Calculated properties

In4 Sn1 (space group C2/m) by PET-OMAD-S (machine-learned potential) (remark: doubtful) -> cell volume per atom 25.8 A^3/atom
MnP-type tungsten phosphide by PET-OMAD-S (machine-learned potential) -> cell volume per atom 14.3 A^3/atom [experiment: volume 14.39 Å³/atom (diffraction)]
BaCaSe2 (space group P4/mmm) by PET-OMAD-S (machine-learned potential) -> cell volume per atom 31.0 A^3/atom
ordered AgBr0.2I0.8 (space group I4/mmm) by DFT-PBEsol -> cell volume per atom 26.1 A^3/atom